LiAl<sub>6</sub>Si (lithium aluminum silicide) (space group R-3m), (12-32)-oriented surface by r2SCAN+rVV10 -> surface energy σ 1.01 J/m^2
RhTaO<sub>4</sub> (rhodium tantalum oxide) (space group I4<sub>1</sub>md) by DFT (r2SCAN) -> direction-averaged CLTE at 300 K (full QHA with r2SCAN) 3.3 ppm/K, proportion of the positive part of the thermal expansion coefficient α at 300 K cancelled by phonons with Grüneisen parameter γ < 0, from the r2SCAN functional 4 %, r2SCAN-calculated κ<sub>ph</sub>/CLTE at T = 300 K 4.71 MW/m
Sr<sub>4</sub>ONH<sub>2</sub> (space group R-3m) by r2SCAN+rVV10 -> theoretical density 4.17 g/cm3, E<sub>compound</sub> − E<sub>competing</sub> phases 127 meV/atom, atomisation energy per atom 3.68 eV atom⁻¹, total density of states (TDOS) at E<sub>F</sub> 0.38 per eV per atom
Zr5N4 (space group Cmmm) by DFT (r2SCAN) -> average volume per atom 13.4 Å³/atom
AcTaO4 (space group P21/c) by DFT (r2SCAN) -> shear modulus μ 52 GPa, Young's modulus of elasticity 137 GPa
SiB<sub>4</sub>O<sub>8</sub> (space group C2) by hybrid DFT (HSE06) -> calculated band gap E<sub>g</sub> 9.11 eV
cubic barium zirconate (space group Pm-3m) by G0W0@r2SCAN, with spin-orbit coupling where it matters, at 300 K -> p-type DOS effective mass m<sub>d</sub>* at the G₀W₀ level 5.10 m₀
Ag2CuSbTe4 (space group I-42m), (111) surface by r2SCAN+rVV10 -> surface energy σ 0.38 J/m^2
La<sub>2</sub>Bi<sub>2</sub>Ti<sub>2</sub>O<sub>3</sub> (lanthanum bismuth titanium oxide) (space group I4/mmm) by DFT (r2SCAN) -> chroma C* 2, L* 68, CIE a* 1, color coordinate b* 2, fraction of incident solar radiation absorbed by a flat surface 61 %, T<sub>vis</sub> (daylight, 10 nm thick film) 36 %
Sb<sub>2</sub>Te<sub>2</sub>Se (space group P-3m1) by hybrid DFT (HSE06) -> calculated direct band gap 0.41 eV; vs expt.: Sb2Te2Se (alloy, R-3m): band gap 0.24 eV (300 K, infrared transmission)
In3AlN4 (space group Cm) by r2SCAN+rVV10 -> magnetic moment 0.00 μ_B/atom
AgZnF5 (space group C2/c), (10-1) surface by DFT (r2SCAN) -> surface energy σ 0.42 J/m^2
Si<sub>3</sub>As<sub>4</sub>O<sub>12</sub> (space group C2) by r2SCAN+rVV10 -> enthalpy of formation -2.07 eV atom⁻¹
Rh3AlBi2 (space group P-62m) by DFT (r2SCAN) -> magnetic moment 0.00 μ_B/atom
Cs<sub>4</sub>Cu<sub>2</sub>Cd<sub>5</sub>S<sub>8</sub> (cesium copper cadmium sulfide) (space group C2), temperature: 300 by PET-MAD, anharmonic (SCPH), on a structure that the potential relaxed and DFT didn't -> static frequency of the softest supercell mode at 300 K from SCPH with an MLIP 18 cm-1, SCPH static frequency of the lowest cell-doubling phonon at 300 K with an MLIP 18 cm-1, static frequency of the lowest Γ-point optical phonon, if polar, at 300 K from SCPH with a machine-learned potential 27 cm-1, lattice anharmonicity σ for thermal plus zero-point displacements at 300 K by SCPH with a machine-learning force field 0.29, vibrational free energy at 300 K from SCPH with a machine-learned potential -49.6 meV/atom, SCPH stabilisation temperature with a machine-learned force field 0.0 K
ordered Rb<sub>0.75</sub>K<sub>0.25</sub>BaTiNbO<sub>6</sub> (space group R3m) by DFT (PBEsol) -> enthalpy of formation -2.88 eV atom⁻¹